Compound & Space group & Case & Functional & Calculated E_g^dir [eV] & experiment \\
\hline
otavite (CdCO₃) & - & - & PBE0@PBE & 6.311 & - \\
β-GaN & - & - & HSE06@PBE & 3.030 & band gap 3.23 eV (zincblende, 298 K) \\
hexagonal diamond Si & - & +0.5% uniaxial strain along [11-20] & PW91 & 1.066 & unstrained Si (phase not stated): smallest direct gap 3.4 eV (4.2 K, at Γ point) \\
Al2 In1 P3 & No. 156 & - & hybrid DFT (HSE06) & 2.812 & - \\
fluorite-type SrCl2 & Fm-3m & - & PW91 & 5.524 & band gap 7.5 eV \\
Ga1 N3 Sc1 Y1 & No. 156 & on the lattice of ScInGaN3 & DFT-PBE & 1.781 & - \\
2H-AgGaO₂ & - & - & DFT (r2SCAN) & 2.304 & AgGaO2 (Pna21): band gap 2.19 eV (powder) \\
B3 BeS & - & at 6 GPa & DFT (LDA) & 5.914 & - \\
B1 N1 & No. 187 & +1.5% biaxial strain in the (0001) plane & rev-vdW-DF2 & 4.328 & B1 N1 (hexagonal (layered), P63/mmc): smallest direct gap 6.42 eV (film, 300 K, photocurrent excitation spectroscopy) \\
La2O2Se & P-3m1 & +1.5% uniaxial strain along [0001] & HSE06@PBE & 3.847 & - \\
cubic BaF2 & Fm-3m & at 10 GPa & hybrid DFT (HSE06) & 9.617 & BaF2 (Fm-3m) at ambient pressure: smallest direct gap 11.0 eV (far-UV reflectance) \\
Si5 Sn1 & No. 119 & +1.5% biaxial strain in the (001) plane & GW (G₀W₀@PBE) & 0.753 & - \\